| crystal | space group | system | theory | remark | result | measured |
|---|---|---|---|---|---|---|
| monoclinic GeSi2C2Sn | Cm, no. 8 | - | DFT (PBEsol) | - | a-axis length 11.40 angstrom; lattice parameter b 3.435 angstrom; lattice constant c 5.063 angstrom; crystal density 4.997 g/cm³; avg. NN distance r_NN 2.018 angstrom; β (conventional cell) 114.5 ° | - |
| Au | Im-3m | (001) surface, 8.3 Å film | DFT (PBE) | - | γ_surf 1.03 J/m2 | Au (fcc, Fm-3m): mean surface energy = 1.4 J/m² (solid surface tension) |
| cubic ordered Mg0.25Zn0.75O | Pm-3m, no. 221 | - | DFT (PBE) | - | total (electronic + ionic) dielectric constant 23.0 | - |
| orthorhombic WMo2 (100) | Fmmm, no. 69 | 6.3 Å thick layer | DFT (PBE) | - | E_vac − E_F 3.97 eV | - |
| rock-salt SrTe | Fm-3m | - | HSE06+D3(BJ) | - | calculated lowest direct band-gap energy E_dir 3.333 eV | smallest direct gap = 3.6 eV (optical spectroscopy) |
| Pb2SSe | P3m1 | (11-20) surface, 10.4 Å film | DFT (PBEsol) | - | calculated lowest direct band-gap energy E_dir 0.510 eV | bulk PbS0.5Se0.5 (alloy, Fm-3m): band gap = 0.33 eV (300 K) |
| trigonal Ge2InSbTe5 | P3m1, no. 156 | neutral In-site vacancy, 36-atom supercell, elemental reference states | rVV10 | doubtful | formation energy 1.11 eV | - |
| Ti8C5 | R-3m | O substituting for C (site 3 of 3), 1 in 10 | DFT (PBEsol) | - | substitution energy E_sub -4.14 eV | - |
| orthorhombic MgAl3B8 | Pmmm, no. 47 | neutral C at an interstitial site, 48-atom supercell, elemental reference states | r2SCAN meta-GGA | - | formation energy 3.42 eV | - |
| MgMnO3 | R-3 | neutral Mg vacancy, 40-atom cell | DFT (PBEsol) | doubtful: the moment doesn't fit the electron count, so bands are partly filled on this k-mesh | total magnetization of the cell 1.817 μ_B; largest single-site spin moment (m_max) 2.628 μ_B | - |
| rock salt CaSe (110) | - | 8.3 Å thick layer | DFT (PBEsol) | - | γ_surf 0.85 J/m2 | - |
| orthorhombic BaTiO3 | Pmm2, no. 25 | neutral Ti-site vacancy, biaxially strained by +1.5% in the (100) plane, cell of 30 atoms | DFT (PBEsol) | - | largest single-site spin moment (m_max) 0.364 μ_B | - |
| rhombohedral Ga2SbBi | R3m, no. 160 | neutral Bi-site vacancy, periodic cell with 28 atoms | DFT (PBE) | - | mean density of states in a window of roughly ±0.4 eV centred on E_F 0.229 states/eV per atom | - |
| orthorhombic Ge5Si (010) | Imm2, no. 44 | film thickness: 6.1 Å, termination: H | MACE-MPA-0 (machine-learned potential) | - | surface energy referenced to the bulk and molecular H2 0.329 J/m2 | - |
| GeSi3O8 | Cmmm | Ag substituting for Si (site 2 of 2), 1 in 6 | MACE-MPA-0 (machine-learned potential) | - | substitution energy E_sub 10.24 eV | - |
| monoclinic ordered InSe0.75S0.25 | Cm, no. 8 | free-standing 2D crystal, 1L nanosheet | PBEsol+D3 | doubtful | ionization potential 6.03 eV | - |
| V2O5 | - | (010) film, about 12 Å thick, with Se for the outermost O | DFT (PBE) | - | CBM depth below vacuum 5.25 eV | - |
| rhombohedral PbCdSSe (11-20) | R3m, no. 160 | 10.4 Å thick layer | DFT (PBE) | doubtful: it includes the strain energy of another functional's geometry | γ_surf 0.21 J/m2 | - |
| monoclinic Fe3Ni2 | C2/m, no. 12 | - | AM05 | - | mean density of states in a window of roughly ±0.2 eV centred on E_F 1.140 states/eV per atom; spin polarization near the Fermi level -45.51 %; largest single-site spin moment (m_max) 2.506 μ_B | Fe0.6Ni0.4 (alloy, Fm-3m): ordered moment = 2.44 μB (polycrystal, for Fe, 298 K, disordered, neutron scattering) |
| cubic CoRu3Si8 | Pm-3m, no. 221 | - | DFT (PBEsol) | - | mean density of states in a window of roughly ±0.4 eV centred on E_F 0.483 states/eV per atom | - |
| NiAs-type SnCu (10-10) | - | 7.1 Å thick layer | PET-OMat-S (machine-learned potential) | - | γ_surf 0.69 J/m2 | - |
| tetragonal ordered InP0.5As0.5 | I-42d, no. 122 | - | HSE06@PBE | - | calculated band gap 0.81 eV | - |
| tetragonal TiCrN2 | P4/mmm, no. 123 | - | DFT (PBEsol) | - | volume per atom 8.9 Å3/atom | - |
| hexagonal AlCo | P-6m2, no. 187 | Pt at the Co position, site fraction 1/18 | DFT (PBEsol) | - | a-axis length 2.720 angstrom; lattice constant c 3.759 angstrom; avg. dopant–NN distance (12 neighbors) 2.639 angstrom; relative change in volume per atom 1.362 % | - |
| orthorhombic ZrGeSi (110) | F222, no. 22 | 8.9 Å thick layer | DFT (PBEsol) | - | γ_surf 2.08 J/m2 | - |
| rhombohedral GaAlAsSb | R3m, no. 160 | neutral interstitial As, 28-atom supercell, elemental reference states | DFT (PBE) | - | formation energy 2.29 eV | - |
| monoclinic AgGaAsBr (010) | Cc, no. 9 | 12.5 Å thick layer | DFT (PBEsol) | - | γ_surf 0.21 J/m2 | - |
| cubic In4CN3 | Pm-3m, no. 221 | P at the C position, site fraction 1/4 | MACE-MPA-0 (machine-learned potential) | - | substitution energy E_sub -1.47 eV | - |
| trigonal ordered Sn0.5Ge0.5 | P3m1, no. 156 | neutral Sn-site vacancy (next to 4 Ge), Sn-rich limit, 32-atom supercell | DFT (PBE) | - | formation energy 1.67 eV | - |
| orthorhombic ordered RuP0.5As0.5 (010) | Pmc2_1, no. 26 | 19.4 Å thick layer | DFT (PBE) | - | mean density of states in a window of roughly ±0.2 eV centred on E_F 0.533 states/eV per atom | - |
| rhombohedral LiFe6Si4 | R-3m, no. 166 | - | PW91 | - | net magnetization 0.81 μB/atom | - |
| orthorhombic ordered W0.75Mo0.25S2 | Imm2, no. 44 | Fe at the Mo position, site fraction 1/4 | PBE+D3(BJ) | - | a-axis length 3.161 angstrom; lattice parameter b 24.19 angstrom; lattice constant c 5.446 angstrom; avg. dopant–NN distance (6 neighbors) 2.292 angstrom; relative change in volume per atom -0.305 % | - |